How well do first-principles methods describe cubic Laves phase ZrMo2?

### Lattice constant a
| source | value | notes |
|---|---|---|
| PBE0 | 7.564 Å | calculated |
| r2SCAN0 | 7.56 Å | calculated |
| revPBE+D3 | 7.498 Å | calculated |
| DFT-LDA | 7.484 Å | calculated |
| vdW-DF2 | 7.754 Å | calculated |
| RPBE | 7.653 Å | calculated |
| SCAN | 7.575 Å | calculated |
| DFT (r2SCAN) | 7.597 Å | calculated |
| hybrid DFT (HSE06) | 7.549 Å | calculated |
| MS2 | 7.566 Å | calculated |
| DFT (PBE) | 7.609 Å | calculated |
| HSE06+D3 | 7.459 Å | calculated |
| HSEsol | 7.513 Å | calculated |
| DFT (PBEsol) | 7.53 Å | calculated |
| experiment | 7.596 Å | C15 |

### Shear modulus
| source | value | notes |
|---|---|---|
| EAM (force field) | 89.74 GPa | calculated |
| PET-OMat-S (machine-learned potential) | 55.43 GPa | calculated |
| DFT (PBE) | 57.9 GPa | calculated |
| DFT (PBEsol) | 59.91 GPa | calculated |
| DFT-LDA | 58.3 GPa | calculated |
| r2SCAN+D3 | 62.1 GPa | calculated |
| B3LYP | 55.2 GPa | calculated |
| hybrid DFT (HSE06) | 68.5 GPa | calculated |
| r2SCAN0 | 68.8 GPa | calculated |
| MS2 | 60.3 GPa | calculated |
| DFT (r2SCAN) | 60.5 GPa | calculated |
| r2SCANh | 64.8 GPa | calculated |
| vdW-DF2 | 49.9 GPa | calculated |
| HSE06+D3 | 74.2 GPa | calculated |
| experiment | 66.1 GPa | C15 Laves, polycrystal, sample with 5% Mo, corrected for porosity, ultrasonic pulse-echo |

### Melting point
| source | value | notes |
|---|---|---|
| DFT (PBEsol) | 2121 K | calculated |
| experiment | 1880 °C, or 2153 K | C15 MgCu2 type, incongruent |
| experiment | 1822 °C, or 2095 K | - |

### Superconducting temperature
| source | value | notes |
|---|---|---|
| DFT (r2SCAN) | 0 K | calculated |
| experiment | 0.13 K | Laves |

### Density
| source | value | notes |
|---|---|---|
| DFT (PBE) | 8.52 g/cm³ | calculated |
| DFT (PBEsol) | 8.8 g/cm³ | calculated |
| DFT (r2SCAN) | 8.58 g/cm³ | calculated |
| experiment | 8605 kg/m³, or 8.605 g/cm³ | C15 Laves, polycrystal, X-ray density |

### Longitudinal speed of sound
| source | value | notes |
|---|---|---|
| DFT (r2SCAN) | 5.68 km/s | calculated |
| MACE-MPA-0 (machine-learned potential) | 5.403 km/s | calculated |
| PET-OMat-S (machine-learned potential) | 5.489 km/s | calculated |
| DFT (PBEsol) | 5.671 km/s | calculated |
| PET-OMAD-S (machine-learned potential) | 5.099 km/s | calculated |
| EAM (force field) | 6.329 km/s | calculated |
| experiment | 5.733 km/s | polycrystal, 99.3% dense, ultrasonic |
| experiment | 5.73 km/s | on a polycrystal |

### Bulk modulus
| source | value | notes |
|---|---|---|
| r2SCANh | 203 GPa | calculated |
| PET-OMat-S (machine-learned potential) | 182.9 GPa | calculated |
| optB86b-vdW | 198 GPa | calculated |
| revTPSS | 203 GPa | calculated |
| hybrid DFT (HSE06) | 208 GPa | calculated |
| DFT (PBE) | 189 GPa | calculated |
| revPBE+D3 | 204 GPa | calculated |
| DFT (r2SCAN) | 196 GPa | calculated |
| DFT-LDA | 211 GPa | calculated |
| PET-OMat, Reuss's bound at 300 K, on a structure that the potential relaxed and DFT didn't | 182 GPa | calculated |
| DFT (PBEsol) | 202.7 GPa | calculated |
| vdW-DF3-opt2 | 198 GPa | calculated |
| BLYP | 174 GPa | calculated |
| PET-MAD, Reuss's bound at 300 K, on a structure that the potential relaxed and DFT didn't | 135 GPa | calculated |
| experiment | 200.4 GPa | longitudinal and transverse sound velocities |

### Transverse speed of sound
| source | value | notes |
|---|---|---|
| PET-OMat-S (machine-learned potential) | 2.55 km/s | calculated |
| DFT (PBEsol) | 2.611 km/s | calculated |
| PET-OMAD-S (machine-learned potential) | 2.112 km/s | calculated |
| DFT (r2SCAN) | 2.647 km/s | calculated |
| MACE-MPA-0 (machine-learned potential) | 2.694 km/s | calculated |
| EAM (force field) | 3.218 km/s | calculated |
| experiment | 2762 m/s, or 2.762 km/s | C15 Laves, polycrystal, 0.7% porosity, sample contains 5% Mo, pulse-echo ultrasound |
| experiment | 2.76 km/s | on a polycrystal |

### Formation energy
| source | value | notes |
|---|---|---|
| rev-vdW-DF2 | -0.128 eV/atom | calculated |
| DFT (r2SCAN) | -0.13 eV/atom | calculated |
| optB88-vdW | -0.138 eV/atom | calculated |
| BLYP | -0.16 eV/atom | calculated |
| DFT-LDA | -0.124 eV/atom | calculated |
| revPBE+D3 | -0.099 eV/atom | calculated |
| revTPSS | -0.115 eV/atom | calculated |
| MACE-MPA-0 (a learned potential that was trained on PBE), at its own relaxed structure and not DFT's | -0.136 eV/atom | calculated |
| PBE0 | -0.127 eV/atom | calculated |
| r2SCAN+rVV10 | -0.122 eV/atom | calculated |
| DFT (PBEsol) | -0.129 eV/atom | calculated |
| hybrid DFT (HSE06) | -0.123 eV/atom | calculated |
| HSE06+D3 | -0.1 eV/atom | calculated |
| DFT (PBE) | -0.136 eV/atom | calculated |
| experiment | -17.4 kJ/mol, or -0.06011 eV/atom | formation enthalpy, powder, high-temperature direct synthesis calorimetry |

### Volume
| source | value | notes |
|---|---|---|
| DFT (PBE) | 18.38 Å³/atom | calculated |
| DFT-LDA | 17.49 Å³/atom | calculated |
| vdW-DF-cx | 17.86 Å³/atom | calculated |
| PBE0 | 18.03 Å³/atom | calculated |
| vdW-DF-C09 | 17.9 Å³/atom | calculated |
| DFT (PBEsol) | 17.81 Å³/atom | calculated |
| DFT (r2SCAN) | 18.27 Å³/atom | calculated |
| hybrid DFT (HSE06) | 17.92 Å³/atom | calculated |
| rVV10 | 18.75 Å³/atom | calculated |
| MACE-MPA-0 (a learned potential that was trained on PBE), at its own relaxed structure and not DFT's | 18.33 Å³/atom | calculated |
| r2SCANh | 18.15 Å³/atom | calculated |
| RPBE | 18.67 Å³/atom | calculated |
| optB88-vdW | 18.28 Å³/atom | calculated |
| optB86b-vdW | 18.04 Å³/atom | calculated |
| experiment | 18.20 Å³/atom | diffraction |
| experiment | 18.15 Å³/atom | diffraction |
| experiment | 17.92 Å³/atom | diffraction |